* Ga2Al2P3As (Amm2), -2.4% uniaxial strain along [010]: CHGNet 0.3.0 (machine-learned potential) atomic volume 21 Å³/atom
* lanthanum manganese aluminum oxide (La2MnAlO6) (P4/mmm), at 8 GPa: PBE atomic volume 11 Å³/atom
* intermetallic HfTlAlBi2 (P-4m2): PBEsol atomic volume 31 Å³/atom
* α-TiCl3 (R-3): rev-vdW-DF2 atomic volume 22 Å³/atom; vs experiment: volume 24.04 Å³/atom (diffraction)
* hafnium (Fm-3m): PBE atomic volume 23 Å³/atom; vs experiment: Hf (P63/mmc): volume 22.38 Å³/atom (diffraction)
* B1 niobium(IV) carbide: PBEsol atomic volume 11 Å³/atom; vs experiment: volume 11.16 Å³/atom (diffraction)
* MoAg (P4/mmm), +2.4% biaxial strain in the (001) plane: AM05 atomic volume 16 Å³/atom
* In4AlSb2As3 (R3m): r²SCAN+D3(BJ) atomic volume 30 Å³/atom
* diamond-cubic germanium: PBE atomic volume 24 Å³/atom; vs experiment: volume 22.63 Å³/atom (298 K, diffraction)
* lanthanum yttrium oxide (P3m1): revPBE atomic volume 16 Å³/atom
* Ga2Al2As3Bi (Pm), +1.5% biaxial strain in the (001) plane: PBE atomic volume 27 Å³/atom
* gallium aluminum antimonide (Ga2AlSb3) (Imm2), -1% uniaxial strain along [100]: PET-OMat-S (machine-learned potential) atomic volume 30 Å³/atom
* RbSnClI2 (P4/mmm), at 4 GPa: PBEsol+D3(BJ) atomic volume 34 Å³/atom
* TlGaSeTe (P3m1): PET-OMAD-S+D3(BJ) (machine-learned potential) atomic volume 28 Å³/atom
* aluminum gallium phosphide (Al5GaP6) (P31m): PBEsol atomic volume 20 Å³/atom
* SrCaTiSnO6 (Pmmm): LDA+U atomic volume 12 Å³/atom